Fe2Ru9Cu (P4/mmm), on the lattice of Fe2Ni9Cu by mTASK -> density of states within about 0.4 eV of the Fermi level 0.813 states/eV per atom
SrPdNiBiSb (P4/nmm, tetragonal) by PET-OMat-S (machine-learned potential) -> elastic constant C44 10.31 GPa, Poisson's ratio (Hill average) 0.379, longitudinal speed of sound in a polycrystal 3.317 km/s, transverse speed of sound in a polycrystal 1.462 km/s, elastic Debye temperature 172.1 K
TiPd7 (Fm-3m, cubic), pressurized to 3 GPa by DFT-PBEsol -> Poisson's ratio (Hill average) 0.342, longitudinal speed of sound in a polycrystal 5.331 km/s, transverse speed of sound in a polycrystal 2.612 km/s, elastic Debye temperature 359.3 K
La3Mn2O7 (I4/mmm, tetragonal) by DFT-PBEsol (remark: doubtful) -> elastic constant C44 66.60 GPa, Poisson's ratio (Hill average) 0.304, longitudinal speed of sound in a polycrystal 6.082 km/s, transverse speed of sound in a polycrystal 3.227 km/s, elastic Debye temperature 465.0 K
Cu7Pb (I4/mmm, tetragonal) by HISS (remark: doubtful: it relaxed to a cell whose proportions differ from the given one's by over 8%) -> lowest optical phonon at the zone centre (negative if imaginary) 65.55 cm⁻¹
Co7Al2 (P-3m1), spins ferromagnetic by DFT-PBEsol -> density of states within about 0.4 eV of the Fermi level 1.259 states/eV per atom, spin polarisation near the Fermi level -69.79 %, largest spin moment on one atom 1.633 μB
oxygen (O) (P42/mnm, tetragonal), pressurized to 6 GPa by SOGGA -> largest spin moment on one atom 0.805 μB
Ag2CuIn9 (C2/m, monoclinic) by HISS+SOC -> density of states within about 0.4 eV of the Fermi level 0.302 states/eV per atom
Y3GaO6 (Cmc21, orthorhombic), ε_biax = +2% in the (001) plane, all other strains zero by DFT-HSE06 (remark: doubtful) -> hole mass (harmonic mean over directions) 1.750 m_e
ordered Ba0.5Ca0.5MoO4 (I-4, tetragonal) by DFT-r2SCAN (remark: doubtful) -> electron effective mass 2.43 m_e
La5Ga4 (C2/m, monoclinic) by DFT-r2SCAN -> mean distance from the Ga site to its first shell of neighbours 2.623 Å
Fe5Pd (P-3m1, trigonal) by r2SCAN+SOC -> density of states within about 0.2 eV of the Fermi level 0.688 states/eV per atom, largest spin moment on one atom 2.974 μB, largest orbital moment on one atom, in size 0.056 μB
Ti4FeAl5 (P4/mmm, tetragonal) by DFT-r2SCAN -> volume 15.2 Å³/atom
Hg5ZnS3Se3 (P3m1, trigonal) by N12 -> formation energy -0.20 eV/atom
Cr2MoAu12 (I4/m, tetragonal) by DFT-PBEsol -> formation energy 0.10 eV/atom
Au6CdPb (Pmm2, orthorhombic) by PET-OMat-S (machine-learned potential) (remark: doubtful: it relaxed to a cell whose proportions differ from the given one's by over 8%) -> volume 20.1 Å³/atom
Ti5Co6Cu (Immm, orthorhombic), uniaxial strain ∥ [001]: +1.5% by EAM (force field) (remark: doubtful: it relaxed to a cell whose proportions differ from the given one's by over 8%) -> energy relative to the unstrained cell 0.506 meV/atom, uniaxial stress, positive in tension 0.766 GPa
FeSeSN3Cl2 (P-1, triclinic) by rev-vdW-DF2 (remark: doubtful) -> formation energy 0.07 eV/atom
CaMgCo2Si2 (P-3m1, trigonal), pressurized to 3 GPa by DFT-PBEsol -> volume 15.3 Å³/atom
HfNbN (P4/nmm, tetragonal) by DFT-PBEsol -> volume 13.8 Å³/atom
ZrCo7 (P-6m2, hexagonal) by DFT-PBEsol -> bulk modulus 205 GPa
Y2Zn17 (R-3m), -1.2% biaxial strain in the (0001) plane by MACE-MPA-0 (machine-learned potential) -> volume 15.7 Å³/atom [measured: unstrained Y2Zn17 (R-3m): volume 16.07 Å³/atom (diffraction)]
MgCuSn2 (Cmcm) by DFT-r2SCAN -> volume 21.3 Å³/atom
SrPdIn (Pnma, orthorhombic) by DFT-HSE06 -> volume 25.1 Å³/atom
MoRu6Co (Cmm2, orthorhombic), uniaxial strain ∥ [010]: -0.8% by DFT-PBEsol -> density of states within about 0.2 eV of the Fermi level 0.936 states/eV per atom, energy relative to the unstrained cell 1.477 meV/atom, uniaxial stress, positive in tension -4.357 GPa
ordered Sr0.25Ca0.75Po (Pm-3m, cubic), under biaxial strain of +1.5% in the (110) plane by PET-MAD-S 1.6 (machine-learned potential) -> energy relative to the unstrained cell 3.542 meV/atom, mean in-plane stress, positive in tension 1.044 GPa
Pb4V3O10 (I4/mmm) by DFT-r2SCAN -> calculated band gap 0.00 eV
Li2AgAsI6 (R-3, rhombohedral) by DFT-PBEsol -> electron effective mass 0.44 m_e
RbSeO2F (P21/m, monoclinic), ε_biax = +1.6% in the (001) plane, all other strains zero by r2SCAN+rVV10 -> calculated smallest direct gap 4.184 eV
Mg2CuAl (P63/mmc, hexagonal) by EAM (force field) -> bulk modulus 60 GPa
1T-PtS2 (P-3m1) by DFT (LDA) (remark: doubtful: it relaxed to a cell whose proportions differ from the given one's by over 8%) -> volume 16.5 Å³/atom [measured: volume 18.26 Å³/atom (diffraction)]
rhombohedral perovskite lanthanum gallate, pressurized to 4.5 GPa by DFT-PBEsol -> volume 11.4 Å³/atom [measured: LaGaO3 (R-3c) at ambient pressure: volume 11.91 Å³/atom (diffraction)]